orthorhombic Bi2SiO5 (Cmc2_1, No. 36) (-1.5% (100) biaxial strain) was studied in PBEsol, where its volume equals 13.6 A^3/atom.

Within r²SCAN+rVV10, hexagonal Hf2TiMnAl3 (P6mm, No. 183) (uniaxially strained by -1% along [11-20]) (remark: doubtful) is found to have a volume of 17.0 A^3/atom.

Ca4AuGa (P4/mmm) was studied in HSE06, where its volume equals 30.6 A^3/atom.

Within r²SCAN, La2CdO2 (Fmmm) is found to have a volume of 22.9 A^3/atom.

Within PBE0, chalcopyrite CdGeP2 (I-42d) (+0.5% biaxial strain in the (001) plane) is found to have a volume of 22.5 A^3/atom. As measured, unstrained CdGeP2 (I-42d) has a volume of 22.15 Å³/atom (diffraction).

Within HSE06, Pt2Ge2TeS (P21) is found to have a volume of 18.8 A^3/atom.

rhombohedral Zn2Ga2O5 (R3m, No. 160) (-1.5% (10-10) biaxial strain) was studied in HSE06, where its volume equals 10.8 A^3/atom.

monoclinic Sr2LuWO6 (C2/m, No. 12) was studied in r²SCAN, where its volume equals 13.6 A^3/atom.

Within LDA, monoclinic YAgSe2 (C2/m, No. 12) (-1% (010) biaxial strain) is found to have a volume of 23.9 A^3/atom.

Within optB88-vdW+U, tetragonal KSrZr2O6 (P4/mmm, No. 123) is found to have a volume of 14.6 A^3/atom.

Within r²SCAN, monoclinic La3Tl3S3TeSe2 (Cm, No. 8) is found to have a volume of 31.9 A^3/atom.

Within PBEsol, orthorhombic TiWO5 (Amm2, No. 38) is found to have a volume of 12.9 A^3/atom.

tetragonal ZrV2Ru3 (P4/mmm, No. 123) was studied in r²SCAN, where its volume equals 14.8 A^3/atom.

trigonal Be2HgZn3O6 (P3m1, No. 156) was studied in LDA, where its volume equals 10.4 A^3/atom.

Within PBEsol, hexagonal Na3Sb (P6_3/mmc, No. 194) is found to have a volume of 28.7 A^3/atom. Experimentally, it has a volume of 29.48 Å³/atom (diffraction).

Within optPBE-vdW, rhombohedral beta-CuCNS (uniaxially strained by +2% along [11-20]) is found to have a volume of 17.9 A^3/atom. Experiment gives unstrained CuCNS (Pbca) a volume of 16.53 Å³/atom (diffraction).